Q: What does GGA-PBEsol give for a neutral Ge vacancy (next to 3 Ge and 1 Si) in Ge5SiC2 [P3m1] (32-atom cell)?
A: The density of states N(E) averaged over approximately E_F ± 0.4 eV is 0.157 states/eV per atom.

Task: estimate the GGA-PBEsol result for Mo substituting for Ti in Ti6Ni16Ge7 [Fm-3m] (1 in 6).
Answer: a 11.24 Å, average nearest-neighbor distance at the 17-coordinate dopant site 2.901 Å and volume change per atom -0.348 %

Task: estimate the rev-vdW-DF2 result for the (110) surface of B2 NiMn [Pm-3m] (10.3 Å film).
Answer: density of states N(E) averaged over approximately E_F ± 0.2 eV 0.612 states/eV per atom, spin polarisation near the Fermi level -32.60 % and largest on-site spin moment 3.692 Bohr magnetons

Task: estimate the PET-OMAD-S (machine-learned potential) result for germanium on the aluminum site (site 2 of 2) in Al2In4N5P [Cm] (1 in every 4 substituted).
Answer: substitutional energy 2.40 eV

Q: What does HSE give for Zn2CdMgS4(11-20) surface [R3m] (9.8-Å-thick slab)?
A: The electron affinity χ is 3.27 eV.

Q: What does GGA-PBE give for the (1 0 1) facet of tetragonal copper(I) tetraiodomercurate(II) (5.6-Å-thick slab)?
A: The VBM depth below vacuum is 5.35 eV.

Q: What does PBE+D3(BJ) give for Pb3SnO4 [Pm]?
A: The average volume per atom is 18.9 Å³ per atom.

Q: What does GGA-PBE give for a neutral lanthanum self-interstitial in lanthanum oxide [P-3m1] (-1% biaxial (0001) strain, 30-atom supercell, La-rich conditions) (remark: doubtful: it includes the strain energy of another functional's geometry)?
A: The energy of formation is 6.45 eV.

Q: What does GGA-PBE give for delta′-niobium nitride(11-20) surface (7.5-Å-thick slab)?
A: The density of states N(E) averaged over approximately E_F ± 0.2 eV is 0.515 states/eV per atom.

Q: What does DFT-LDA give for manganese monogermanide(0 0 1) surface [P2_13] (9.5-Å-thick slab)?
A: The density of states N(E) averaged over approximately E_F ± 0.2 eV is 0.823 states/eV per atom, the spin polarisation near the Fermi level is 3.40 % and the largest on-site spin moment is 2.814 Bohr magnetons.

Q: What does DFT-LDA give for α-gallium oxide(0001) surface (6.7-Å-thick slab) (remark: doubtful: it includes the strain energy of another functional's geometry)?
A: The surface energy per unit area is 1.79 J m⁻².

In the lab, SnSe (alpha phase monolayer, staggered black-phosphorus type, Pnma) shows a band gap of 2.12 eV (monolayer, film, 4.2 K, scanning tunneling spectroscopy).
Task: estimate the DFT-LDA result for a sheet of alpha-SnSe [Pnma] (3 layers).
Answer: calculated bandgap 0.62 eV

Task: estimate the r²SCAN result for Sr2ZrSnO6 [P4/mmm].
Answer: calculated bandgap 4.46 eV

Q: What does AM05 give for AlGa2InAs4(11-20) surface [R3m] (4.1-Å-thick slab)?
A: The electron affinity χ is 3.37 eV.

Q: What does HSE06@PBE give for a 2D form of antimony telluride [Pnma] (2-layer stack)?
A: The calculated lowest direct bandgap is 0.969 eV.

Q: What does WC give for Ca4InAuN2 [Amm2]?
A: The formation energy is -0.96 eV/atom.